GeSi2O6 (C2) / DFT-PBEsol / me* 0.52 m_e
antiperovskite Sr3PbO (Pm-3m) / DFT-PBEsol / mass density 6.002 g cm⁻³ / avg. NN distance rNN 2.774 Å / a 5.123 Å / mean distance d_avg of the 2 nearest atoms from the Sr site 2.562 Å [expt.: a = 5.15 Å (antiperovskite)]
Ti₂HfCN₂ (P3m1), -1.5% biaxial strain in the (11-20) plane / DFT-PBE / volume 10.3 Å³ per atom
Ga₃PAs₂ (Imm2) / DFT-PBE / maximum distance from As to its first-shell neighbors 2.486 Å
WMo₂Si₆ (C222), +1.5% biaxial strain in the (010) plane, other dimensions held / SevenNet-0 (machine-learned potential) / strain-induced change in total energy 8.065 meV per atom / average in-plane stress (σxx + σyy)/2 (tensile > 0) 6.142 GPa
Y₂Sc₂GaN₅ (R3m) / PET-OMAD-S (machine-learned potential) / volume 12.0 Å³ per atom
1T-HfS₂ / DFT (LDA) / volume 20.7 Å³ per atom
Cu₂O (Pn3̄m), -1.2% biaxial strain in the (001) plane / rigid-ion Morse (force field) / lowest zone-center optical phonon frequency (negative if imaginary) -35.55 cm-1
Lu2GaAlO6 (Cm) / DFT-PBEsol / volume 12.4 Å³ per atom
defect chalcopyrite HgGa₂Se₄ (I4̄) / CHGNet 0.3.0+D3(BJ) (machine-learned potential) / volume 25.4 Å³ per atom
MgCdZnO3 (P3m1) / DFT-PBEsol (remark: doubtful) / calculated band-gap energy 1.04 eV
AlGa2N3 (P3m1) / DFT (LDA) / calculated direct band gap 2.519 eV [expt.: AlGa2N3 (alloy, P63mc): band gap = 4.09 eV (film, photoluminescence peak)]